DFT results

HSE gives monoclinic Na1 P2 S6 Sb1 (P21) a calculated smallest direct band-gap energy Eg,dir of 3.10 eV.
HSE gives monoclinic Sr3Al2O6 (tristrontium aluminate) (C2/c) a calculated smallest direct band-gap energy Eg,dir of 4.56 eV. Experiment gives Sr3Al2O6 (Pa-3) a band gap of 6.3 eV.
HSE gives trigonal Ca1 O6 Si1 Te1 (P312) a calculated smallest direct band-gap energy Eg,dir of 5.74 eV.
HSE predicts that cubic Li2 Mg1 Si1 (P-43m) has a calculated smallest direct band-gap energy Eg,dir of 0.61 eV.
HSE predicts that ScAl2CON (R-3m) has a calculated smallest direct band-gap energy Eg,dir of 1.92 eV.
r²SCAN predicts that monoclinic Nb8 Ni2 O15 (C2/c) has a calculated smallest direct band-gap energy Eg,dir of 0.33 eV.
HSE gives aktashite (Cu6Hg3As4S12) a calculated smallest direct band-gap energy Eg,dir of 1.30 eV, a ρ of 5.33 g cm⁻³ and an energy above the convex hull of competing phases of -5 meV atom⁻¹. In the lab, Cu6Hg3As4S12 (R3) shows a density of 5.5 g/cm³ (aktashite).
HSE predicts that orthorhombic LiInS2 (lithium thioindate) (Pna21) has a calculated smallest direct band-gap energy Eg,dir of 3.32 eV. Experiment gives it a band gap of 3.59 eV (298 K).
HSE predicts that cubic Ca6 O8 V1 (Fm-3m) has a calculated smallest direct band-gap energy Eg,dir of 3.03 eV.
HSE gives tetragonal Cr1 O4 Pt1 (I41md) a calculated smallest direct band-gap energy Eg,dir of 0.86 eV, a ρ of 8.61 g cm⁻³ and an energy above the convex hull of competing phases of 38 meV atom⁻¹.
HSE gives cubic K3Sb (Fm-3m) a calculated smallest direct band-gap energy Eg,dir of 1.47 eV. Experimentally, K3Sb (Fm-3m) has a band gap of 1.4 eV (cubic, p-type photocathode).
HSE predicts that LiAgGaF5 (C2/c) has a calculated smallest direct band-gap energy Eg,dir of 4.64 eV.
HSE gives KZnAs (P63/mmc) a calculated smallest direct band-gap energy Eg,dir of 1.16 eV.
HSE gives tetragonal Cd1 Te2 Zn1 (I-42d) a calculated smallest direct band-gap energy Eg,dir of 1.88 eV.
HSE predicts that rhombohedral Ca2 Cs2 O6 Te1 (R-3) has a calculated smallest direct band-gap energy Eg,dir of 4.48 eV.
HSE gives tetragonal Co1 Cu2 O2 S2 Sr2 (I4/mmm) a calculated smallest direct band-gap energy Eg,dir of 2.64 eV.
HSE predicts that rhombohedral Hg3 In2 S6 (R3) has a calculated smallest direct band-gap energy Eg,dir of 1.51 eV.
HSE predicts that rhombohedral Al2 O7 Sb2 Sr1 (R-3) has a calculated smallest direct band-gap energy Eg,dir of 4.77 eV.
HSE gives sapphire (aluminum oxide) a calculated smallest direct band-gap energy Eg,dir of 8.14 eV. As measured, Al2O3 (R-3c) has a band gap of 8.8 eV.
HSE predicts that orthorhombic Co2 Rh1 S4 (Imma) has a calculated smallest direct band-gap energy Eg,dir of 1.51 eV.
HSE predicts that triclinic H1 I3 (P-1) has a calculated smallest direct band-gap energy Eg,dir of 1.74 eV.
HSE predicts that 8H-zinc sulphide has a calculated smallest direct band-gap energy Eg,dir of 3.39 eV. When it is measured, the band gap is 3.83 eV (8H).
HSE gives rhombohedral Bi1 La1 O3 (R3c) a calculated smallest direct band-gap energy Eg,dir of 4.50 eV and a calculated band gap in the presence of spin-orbit coupling of 3.91 eV.
HSE predicts that triclinic Re2 S3 Se1 (P-1) has a calculated smallest direct band-gap energy Eg,dir of 1.76 eV.
HSE predicts that triclinic K2 S4 Te1 (P1) has a calculated smallest direct band-gap energy Eg,dir of 2.33 eV.
r²SCAN gives tetragonal Be3 Fe1 (I4/mmm) (no spin) a calculated smallest direct band-gap energy Eg,dir of 0.68 eV.
HSE predicts that tetragonal Ag1 Al1 Te4 Zn2 (I-42m) has a calculated smallest direct band-gap energy Eg,dir of 2.01 eV.
HSE predicts that rhombohedral Bi2 Sn3 Te6 (R-3m) has a calculated smallest direct band-gap energy Eg,dir of 0.56 eV.
HSE gives tetragonal Cd2 O1 S1 (I-42d) a calculated smallest direct band-gap energy Eg,dir of 1.32 eV, a ρ of 5.58 g cm⁻³ and an energy above the convex hull of competing phases of 46 meV atom⁻¹.
HSE predicts that NaCl-type magnesium selenide has a calculated smallest direct band-gap energy Eg,dir of 3.59 eV. As measured, MgSe (zinc blende, F-43m) has a band gap of 4.05 eV (300 K).
r2SCANh predicts that BaO3 (Aea2) has a calculated smallest direct band-gap energy Eg,dir of 4.06 eV, a calculated band gap in the presence of spin-orbit coupling of 4.06 eV, a ρ of 4.61 g cm⁻³ and an energy above the convex hull of competing phases of 116 meV atom⁻¹.
HSE gives trigonal Al2 K2 O7 Sb2 (P-3m1) a calculated smallest direct band-gap energy Eg,dir of 4.77 eV.